crystal, symmetry, system, lab value, method, remark, result
Sc7Ge2Te2, Imm2, -, -, r2SCAN, -, enthalpy of formation -0.91 eV/atom
rhombohedral SrCaO₂, R3̄m, spin-unpolarized, -, r2SCAN+rVV10, -, B_0 107 GPa
hexagonal HfMn₆Sn₆, P6/mmm, -, -, r2SCAN, -, magnetic moment 0.00 μB/atom
tetragonal La₄BiTe₃, I4/mmm, -, -, r2SCAN+rVV10, -, magnetic moment 0.00 μB/atom
orthorhombic Mg₂TaN₃, Cmc2₁, -, -, HSE06, -, computed energy gap 4.17 eV
monoclinic Co₃In₂O₈, C2/m, -, -, r2SCAN, -, density ρ 6.58 g/cm3; formation energy ΔE_cp relative to the most competing phases 7 meV per atom; cohesion energy 4.68 eV/atom; total DOS at the Fermi energy 0.25 per eV per atom
chalcopyrite CdSnP2, I-42d, -, -, AMSET (on r2SCAN's bands), -, electron mobility (μ_e) of the cell's absorber 3322.7 cm2/V·s; μ_p in the cell 230.7 cm2/V·s
KCaP, P4/nmm, -, -, r2SCAN, -, atomic volume 31.3 Å^3/atom
sulvanite-type Cu₃VTe₄, -, (100)-oriented surface, -, r2SCAN+rVV10, -, E_surf 0.58 J m⁻²
orthorhombic Ba₂ZnSe₃, Pnma, -, -, evGW0 from r2SCAN, -, smallest direct gap from eigenvalue self-consistent GW0 3.36 eV
rhombohedral CuTaF₆, R3̄, -, -, HSE06, -, computed E_g (direct) 2.78 eV
monoclinic BaAs₂P, C2/m, (100)-oriented surface, -, r2SCAN+rVV10, -, E_surf 0.64 J m⁻²
monoclinic GeMoO₄, C2/m, (311̄)-oriented surface, -, r2SCAN, -, E_surf 1.10 J m⁻²
monoclinic NiVO₄, C2/c, -, -, r2SCAN, -, enthalpy of formation -1.86 eV/atom
trigonal GeSiTe₃, P3̄1m, -, -, r2SCAN+rVV10, the crystal is unstable, exothermicity of the O₂ uptake reaction 8.97 eV per molecule
triclinic Sr₂Cu(HSeO₃)₂(SeO₃)₂, P1̄, -, -, a test of r2SCAN+rVV10's magnetic order (no splitting calculated), not an altermagnet, HSE06-calculated average altermagnetic (AM) splitting of opposite-spin bands 0.000 eV
monoclinic (HI)(I₂), P2₁/c, (100)-oriented surface, -, r2SCAN+rVV10, -, E_surf 0.09 J m⁻²
orthorhombic ZrFe₄Si₂, Pnnm, -, -, r2SCAN, -, enthalpy of formation -0.41 eV/atom
Cu3Ag, P4/nmm, -, -, r2SCAN, -, enthalpy of formation 0.06 eV/atom
orthorhombic BaIn₆, Cmmm, (110)-oriented surface, -, r2SCAN, perhaps lowered by a distortion, E_surf 0.47 J m⁻²
rhombohedral CrB₂, R3̄m, -, "CrB2 (hexagonal C32 (AlB2-type), P6/mmm): ordered moment 0.5 μB (single crystal, for Cr, neutron scattering)", r2SCAN, the magnetic order is undecided, maximum local moment m_max 0.27 μB; saturation magnetic polarisation J_s 0.00 T; abs((N_↑ − N_↓)/(N_↑ + N_↓)) at E_F 0.00 %; energy of the lowest non-ferromagnetic order relative to the ferromagnetic state -1 meV per magnetic atom
orthorhombic Co₂Ge, Pnma, -, "Co2Ge (hexagonal, P63/mmc): density 8.91 g/cm³", r2SCAN, -, density ρ 9.30 g/cm3; formation energy ΔE_cp relative to the most competing phases 83 meV per atom; cohesion energy 4.41 eV/atom; total DOS at the Fermi energy 0.58 per eV per atom
Cu7Ag, Pmmm, -, -, r2SCAN, -, density ρ 9.39 g/cm3; formation energy ΔE_cp relative to the most competing phases 50 meV per atom; cohesion energy 3.72 eV/atom; total DOS at the Fermi energy 0.27 per eV per atom
hexagonal CsMgI₃, P6₃/mmc, -, -, r2SCAN+U, -, enthalpy of formation -1.48 eV/atom
orthorhombic Si₂(CN₂)N₂, Aea2, (011)-oriented surface, -, r2SCAN, may be polar, E_surf 1.82 J m⁻²
hexagonal LiClO₄·3H₂O, P6₃mc, -, formation enthalpy -310.22 kcal/mol for LiClO4(H2O)3 (298 K), r2SCAN+rVV10, -, enthalpy of formation -0.94 eV/atom
tetragonal Ti₄MoC₄, I4/m, -, -, r2SCAN, -, atomic volume 11.2 Å^3/atom
perovskite CaMoO₃, -, "double counting: following, kelvin: 600", -, r2SCAN+DMFT at 600 K, -, share of the density of states projected onto magnetic ions at the poorer gap edge in dynamical mean-field theory (0 if there is no gap or a wide band sets it) 0.00 %
L21 Co₂ZrAl, -, (111)-oriented surface, -, r2SCAN, -, E_surf 2.50 J m⁻²
monoclinic LiBeH₃, C2, -, -, r2SCAN, -, average H₂ desorption energy for complete release 0.92 eV per molecule; theoretical gravimetric H₂ release capacity 15.94 %
monoclinic SrZnSn₂, P2₁/m, (101̄)-oriented surface, -, r2SCAN, -, E_surf 0.57 J m⁻²
rhombohedral LiFeGeO₄, R3, -, -, r2SCAN+U, -, density ρ 3.69 g/cm3; formation energy ΔE_cp relative to the most competing phases 22 meV per atom